AuCu (Pm$\bar{3}$m), +2.4% isotropic strain within the (001) plane by r²SCAN -> density of states N(E) averaged over approximately E$_{F}$ ± 0.2 eV 0.293 states/eV per atom, mean magnitude of the group velocity on the Fermi surface 10.93 10⁵ m/s, mean in-plane stress (negative in compression) 0.138 GPa
Au$_{2}$AsSe (R$\bar{3}$m) by MS-B86bl (remark: doubtful: it includes the strain energy of another functional's geometry) -> ΔH$_{f}$ 0.09 eV atom⁻¹
TaNb6VC4 (P3m1) by r²SCAN -> atomic volume 13.7 Å3/atom
CaNiN (P4$_{2}$/mmc) by PET-OMat-S (machine-learned potential) -> ΔH$_{f}$ -0.71 eV atom⁻¹
Ti$_{2}$Ru$_{4}$Ni$_{2}$Al$_{3}$Si (I4mm), -1% isotropic strain within the (001) plane by PET-OMat-S (machine-learned potential) -> atomic volume 13.2 Å3/atom
CS2 (Pnma), at 2 GPa by rVV10 (remark: without LO-TO splitting) -> ω$_{max}$(Γ) 1504 cm-1 [measured: CS2 (Cmce) at ambient pressure: highest zone-centre phonon = 1530 cm⁻¹ (ATR infrared)]
MgCu$_{2}$SiSSe$_{3}$ (Cm), +0.8% isotropic strain within the (001) plane by SCAN+rVV10 -> hole conductivity effective mass (directional harmonic mean) 0.516 m_e
Al4CO4 (Cmc21) by v2-sregTM -> median photon energy of the optical transitions 9.107 eV
Ba2CoZnSe6 (Fm-3m) by GGA-PBEsol -> ΔH$_{f}$ -0.80 eV atom⁻¹
Li$_{9}$BiSb$_{2}$ (Immm) by SevenNet-l3i5 (machine-learned potential) -> atomic volume 18.1 Å3/atom
Pd$_{2}$Al (P6$_{3}$/mmc) by MACE-MPA-0 (machine-learned potential) -> ΔH$_{f}$ -0.78 eV atom⁻¹
NbWTe4, sheet, +2% uniaxial strain in its plane, at right angles to a shortest lattice vector by WC -> density of states N(E) averaged over approximately E$_{F}$ ± 0.2 eV 0.685 states/eV per atom
HfTa2Mn3 (I4/mmm), I4/mmm order with 56% unlike pairs by r²SCAN (remark: doubtful: it includes the strain energy of another functional's geometry) -> ΔH$_{f}$ -0.08 eV atom⁻¹
BaNiPb$_{3}$ (I4mm), in the unit cell of BaPdPb$_{3}$ by GGA-PBEsol -> compression modulus 39 GPa
Cs$_{3}$RbSe$_{2}$ (P$\bar{4}$m2), in the unit cell of Cs$_{3}$RbS$_{2}$ by HSE -> calculated minimum direct energy gap 2.815 eV
RbAgC$_{2}$ (P4$_{2}$/mmc) by PET-MAD-S 1.6 (machine-learned potential) -> wavenumber of the lowest-lying optical phonon at the Brillouin zone centre (negative if imaginary) 26.81 cm-1